{"formula": "Sr2ZnO2Cl2", "sg": "I4/mmm", "xc": "HSE06", "calculated band gap [eV]": 3.36, "lab value": "band gap = 3.66 eV (powder, 295 K, diffuse reflectance)"}
{"formula": "KPtGa4Ge2", "sg": "Pmm2", "xc": "r2SCAN+rVV10", "density [g/cm³]": 6.99, "energy above competing phases [meV/atom]": 57, "cohesive energy [eV/atom]": 3.72, "states at Fermi level [per eV per atom]": 0.36}
{"formula": "AcNbO4", "sg": "I4_1/a", "case": "(001) slab", "xc": "r²SCAN", "ionization energy [eV]": 6.88}
{"formula": "Li8Al", "sg": "I4/mmm", "case": "(110) slab", "xc": "r²SCAN", "surface energy [J/m2]": 0.49}
{"formula": "U3Zr4P8", "sg": "R-3m", "xc": "r²SCAN", "density [g/cm³]": 6.90, "energy above competing phases [meV/atom]": 56, "cohesive energy [eV/atom]": 5.77, "states at Fermi level [per eV per atom]": 0.55}
{"formula": "Ba2MnO3", "sg": "Pnma", "case": "(011) slab", "xc": "RPBE", "adsorption energy of H2O by RPBE [eV]": -0.61}
{"formula": "Al2Mo2O8(AsO4)", "sg": "C2/c", "xc": "r2SCAN+U", "formation energy [eV/atom]": -2.12}
{"formula": "Sc6Hf(CN2)2N6", "sg": "C2/m", "xc": "r²SCAN", "volume [Å³/atom]": 12.5}
{"formula": "BeAl2O4", "sg": "Pmma", "xc": "r²SCAN", "volume [Å³/atom]": 8.2, "lab value": "BeAl2O4 (Pnma): volume = 8.14 Å³/atom (diffraction)"}
{"formula": "CaScMg7Sn", "sg": "P4/nmm", "xc": "r²SCAN", "volume [Å³/atom]": 24.5}
{"formula": "Ba6AgS5", "sg": "P-3m1", "xc": "PBEsol", "net magnetic moment [μB/atom]": 0.00}
{"formula": "CaLu2O4", "sg": "Fd-3m", "xc": "HSE06", "calculated least direct gap [eV]": 5.53}
{"formula": "Sn4SF6", "sg": "R3", "xc": "HSE06", "calculated band gap [eV]": 3.24}
{"formula": "KWO3", "sg": "Cmcm", "case": "(010) slab", "xc": "r²SCAN", "work function [eV]": 1.30}
{"formula": "LiPr2TaO6", "sg": "P2_1/c", "xc": "r²SCAN", "bulk modulus [GPa]": 113}
{"formula": "Zr2O3(TeO3)", "sg": "P21", "xc": "HSE06", "calculated band gap [eV]": 4.50}